Calculated properties

hybrid DFT (HSE06) predicts that Ag2GeSSe2 in #36 ((001)-plane biaxial strain: -2.4%) has a computed minimum vertical band gap of 1.298 eV, a strain energy of 7.185 meV/atom and a mean biaxial stress (tension positive) of -1.945 GPa. LDA (VWN) predicts that Rb3CoH6 in Fm-3m has a computed minimum vertical band gap of 1.726 eV. PBE0 predicts that CsNaGeF6 in #149 has a computed minimum vertical band gap of 9.065 eV. Experimentally, unstrained Ba3V2O8 (R-3m) has a band gap of 3.57 eV (powder, UV-vis diffuse reflectance). evGW@r2SCAN predicts that gurimite (barium orthovanadate) ((0001)-plane biaxial strain: -1%) has a computed minimum vertical band gap of 7.431 eV. PBE0-1/3 predicts that silicon(IV) selenide in #14 (under uniaxial strain of -3% in the [010] direction) has a computed minimum vertical band gap of 4.476 eV. GW (G₀W₀@PBE) gives GaScO3 in #160 a computed minimum vertical band gap of 3.407 eV. hybrid DFT (HSE06) predicts that NaInHfF6 in #149 has a computed minimum vertical band gap of 5.193 eV. hybrid DFT (HSE06) gives cadmium diarsenide in #98 ((110)-plane biaxial strain: +1%) a computed minimum vertical band gap of 1.479 eV, a median ħω of optical transitions of 3.832 eV, a strain energy of 1.388 meV/atom and a mean biaxial stress (tension positive) of 0.997 GPa. GW (G₀W₀@r2SCAN) predicts that MgBe4SSe4 in #160 ((10-10)-plane biaxial strain: +3%) has a computed minimum vertical band gap of 3.902 eV. r2SCAN0 gives 2H delafossite silver aluminium oxide (+4.5% [0001]/[11-20] shear strain) a computed minimum vertical band gap of 5.287 eV. DFT (PBEsol) gives Sc3InN4 in C2/c (-1.5% biaxial strain in the (001) plane) a computed minimum vertical band gap of 1.003 eV. RS-DDH gives C13H12N2O2 in #2 a computed minimum vertical band gap of 5.421 eV. r2SCAN+D3(BJ) gives GaSCl in Amm2 a computed minimum vertical band gap of 3.230 eV. DD-r2SCANH predicts that Al2PAs in Pmn21 (+1.2% uniaxial strain along [010]) has a computed minimum vertical band gap of 2.578 eV. DFT (PBEsol) predicts that H4Hg2N2BrCl in Pmm2 has a computed minimum vertical band gap of 2.508 eV. vdW-DF2 gives C6H6N2OS2 in #4 a computed minimum vertical band gap of 1.652 eV. HSE06+D3 predicts that Cu3Al2InSe6 in #5 has a computed minimum vertical band gap of 1.623 eV. hybrid DFT (HSE06) gives Ba3HfTi2O9 in #38 a computed minimum vertical band gap of 4.253 eV. hybrid DFT (HSE06) predicts that Ba2InO3F in #129 has a computed minimum vertical band gap of 4.463 eV. TASK predicts that MgCu2SiTe4 in #121 has a computed minimum vertical band gap of 1.696 eV. GW (G₀W₀@HSE06) gives MgAl2GeO6 in #164 ((0001) in-plane biaxial strain of -2.4%, no out-of-plane cell relaxation) a computed minimum vertical band gap of 3.998 eV. DD-r2SCANH gives SnSeO in P31 a computed minimum vertical band gap of 2.778 eV. DFT-LDA gives Cs2SeS2 in #36 (under uniaxial strain of -2% in the [001] direction) a computed minimum vertical band gap of 1.087 eV. rVV10 gives C4H4O2 in #4 (at 2 gigapascals) a computed minimum vertical band gap of 3.267 eV.